Simulation summary

With optB86b-vdW, we obtain for D022 Pd3Ta a mean atomic volume of 15.2 Å³ per atom. As measured, it has a volume of 15.01 Å³/atom (diffraction).
With RPBE, we obtain for orthorhombic SnZrS3 (Pnma) (remark: it relaxed far from the starting structure) a mean atomic volume of 35.3 Å³ per atom. When it is measured, the volume is 23.63 Å³/atom (295 K, diffraction).
Calculations on Ti2CS MAX phase with GGA-PBE yield a mean atomic volume of 12.5 Å³ per atom. As measured, it has a volume of 12.49 Å³/atom (diffraction).
Calculations on rhombohedral BiSbTeSe2 (R3m) with r²SCAN0 yield a mean atomic volume of 30.6 Å³ per atom.
With HSE, we obtain for monoclinic rubidium tetrachloroaurate (C2/c) a mean atomic volume of 32.1 Å³ per atom. Experimentally, it has a volume of 29.33 Å³/atom (diffraction).
With GGA-PBE, we obtain for cubic copper aluminate (Fd-3m) a mean atomic volume of 9.7 Å³ per atom. In the lab, CuAl2O4 (Fd-3m) shows a volume of 9.33 Å³/atom (diffraction).
Calculations on paraelectric rubidium dihydrogen phosphate (I-42d) with HSEsol yield a mean atomic volume of 12.8 Å³ per atom. Measurements on RbH2PO4 (Fdd2) find a volume of 13.04 Å³/atom (diffraction).
With r²SCAN+D3, we obtain for Ba2ZnWO6 (Fm-3m) a mean atomic volume of 13.3 Å³ per atom. When it is measured, the volume is 13.37 Å³/atom (diffraction).
With LAK, we obtain for orthorhombic SnGaKSe4 (I222) a mean atomic volume of 32.4 Å³ per atom.
With LAK, we obtain for tetragonal InNd4SbS9 (P43212) a mean atomic volume of 25.3 Å³ per atom. As measured, it has a volume of 23.53 Å³/atom (293 K, diffraction).
With BLYP, we obtain for Os2Si3 (Pbcn) a mean atomic volume of 14.9 Å³ per atom. In experiments on Os2Si3 (Pbcn), the volume is 13.74 Å³/atom (diffraction).
Calculations on BiTeCl (P63mc) with revPBE+D3 yield a mean atomic volume of 31.7 Å³ per atom.
Calculations on cubic cobalt(II,III) oxide with B3LYP yield a mean atomic volume of 9.6 Å³ per atom. Measurements on it find a volume of 9.37 Å³/atom (diffraction).
Calculations on orthorhombic silver niobate (Pbcm) with SCAN yield a mean atomic volume of 12.2 Å³ per atom. Measurements on it find a volume of 12.15 Å³/atom (292 K, diffraction).
Calculations on L12 Pd3Fe (Pm-3m) with r²SCAN yield a mean atomic volume of 14.4 Å³ per atom.
With MS2, we obtain for cubic Rh3Th (Pm-3m) a mean atomic volume of 16.9 Å³ per atom. Measurements on it find a volume of 17.82 Å³/atom (diffraction).
Calculations on tetragonal thallium gallium telluride (I4/mcm) with HSE06+D3 yield a mean atomic volume of 28.8 Å³ per atom. Experiment gives TlGaTe2 (I4/mcm) a volume of 30.48 Å³/atom (diffraction).
With BEEF-vdW, we obtain for tetragonal thorium oxysulfide (P4/nmm) a mean atomic volume of 18.1 Å³ per atom. When it is measured, the volume is 17.62 Å³/atom (100 K, diffraction).
Calculations on Cs2SO4 (Pnma) with MACE-MPA-0 (a learned potential that was trained on PBE), at its own relaxed structure and not DFT's yield a mean atomic volume of 21.7 Å³ per atom. Experiment gives it a volume of 20.00 Å³/atom (diffraction).
Calculations on SbAs (R3m) with LAK (remark: it relaxed far from the starting structure) yield a mean atomic volume of 34.2 Å³ per atom. In experiments on SbAs (R-3m), the volume is 25.35 Å³/atom (diffraction).
Calculations on cubic strontium titanate with LDA yield a mean atomic volume of 11.4 Å³ per atom. In the lab, SrTiO3 (Pm-3m) shows a volume of 11.91 Å³/atom (diffraction).
With LDA, we obtain for chalcopyrite cadmium tin arsenide (I-42d) a mean atomic volume of 27.1 Å³ per atom.
Calculations on skutterudite cobalt triarsenide with r²SCAN yield a mean atomic volume of 17.2 Å³ per atom. In experiments on CoAs3 (Im-3), the volume is 17.20 Å³/atom (diffraction).
Calculations on hexagonal Ba4Ge3S9Cl2 (P63) with r²SCAN yield a mean atomic volume of 28.9 Å³ per atom. In the lab, it shows a volume of 27.96 Å³/atom (293 K, diffraction).